With DFT (LDA), we obtain for FeMn2Ni in No. 123 an elastic-constant Debye temperature TD of 670.6 K.

Calculations on Ga6P5As in No. 8 with GFN1-xTB (tight binding) yield an elastic-constant Debye temperature TD of 361.6 K.

Calculations on ordered Hg0.5Zn0.5S in No. 186 with DFT-PBE yield an elastic-constant Debye temperature TD of 225.1 K.

Calculations on ZrZn2Al in No. 123 with DFT-PBEsol yield an elastic-constant Debye temperature TD of 446.9 K.

With MACE-MPA-0 (machine-learned potential), we obtain for Si3GeSn2 in No. 44 an elastic-constant Debye temperature TD of 256.0 K.

Calculations on B11 ZrAg in P4/nmm with DFT (r2SCAN) yield an elastic-constant Debye temperature TD of 305.1 K.

Calculations on Al3PAsSb in No. 156 with DFT (LDA) yield an elastic-constant Debye temperature TD of 382.9 K.

In experiments on GaN (P63mc), the Debye temperature is 636 K (wurtzite, 0 K, from elastic constants, derived from measured elastic constants). Calculations on gallium mononitride (GaN) with r2SCAN+D3(BJ) yield an elastic-constant Debye temperature TD of 638.7 K.

With PET-MAD-S 1.6 (machine-learned potential), we obtain for SnSi2Ge3 in No. 9 an elastic-constant Debye temperature TD of 340.1 K.

With MACE-MPA-0 (machine-learned potential), we obtain for BAl2AsSb2 in No. 8 an elastic-constant Debye temperature TD of 289.0 K.

With SevenNet-l3i5 (machine-learned potential), we obtain for ordered Ge0.125Si0.875 in No. 25 an elastic-constant Debye temperature TD of 499.7 K.

As measured, InP (zincblende, F-43m) has a Debye temperature of 420 K (273 K, calorimetric). Calculations on wurtzite InP in P63mc with PW91 yield an elastic-constant Debye temperature TD of 290.5 K.

With MACE-MPA-0 (machine-learned potential), we obtain for ordered Sn1.5Ge0.5C in No. 20 an elastic-constant Debye temperature TD of 292.6 K.

Experimentally, AlN (hexagonal, P63mc) has a Debye temperature of 950 K (from elastic constants, from polycrystalline elastic constants). Calculations on layered hexagonal aluminium nitride in No. 194 with PET-OMat-S (machine-learned potential) yield an elastic-constant Debye temperature TD of 907.1 K.

With DFT-PBE, we obtain for Mg3ZnO4 in P2/m an elastic-constant Debye temperature TD of 742.0 K.

Calculations on Ag3In in No. 187 with DFT-PBEsol yield an elastic-constant Debye temperature TD of 213.1 K.

With MACE-MPA-0+D3(BJ) (machine-learned potential), we obtain for In7AlN8 in Cm an elastic-constant Debye temperature TD of 396.7 K.

Calculations on Mg3S2Te in P3m1 with DFT-PBE yield an elastic-constant Debye temperature TD of 274.4 K.

Calculations on Ga3PAsSb in No. 8 with PET-OMat-S+D3(BJ) (machine-learned potential) yield an elastic-constant Debye temperature TD of 310.6 K.

Calculations on HfTiSiGe in No. 51 with DFT-PBE yield an elastic-constant Debye temperature TD of 277.2 K.

Calculations on ScZnInO4 in R3m with DFT-PBEsol yield an elastic-constant Debye temperature TD of 450.8 K.

Calculations on Na2GaAlO4 in No. 12 with DFT-PBEsol yield an elastic-constant Debye temperature TD of 687.0 K.

As measured, Sn (phase not stated) has a Debye temperature of 199 K (calorimetric, low-temperature limit). With PBE+D3(BJ), we obtain for bct elemental tin in No. 139 an elastic-constant Debye temperature TD of 139.9 K.

With DFT-PBE, we obtain for Cu2InAlO4 in No. 12 an elastic-constant Debye temperature TD of 441.8 K.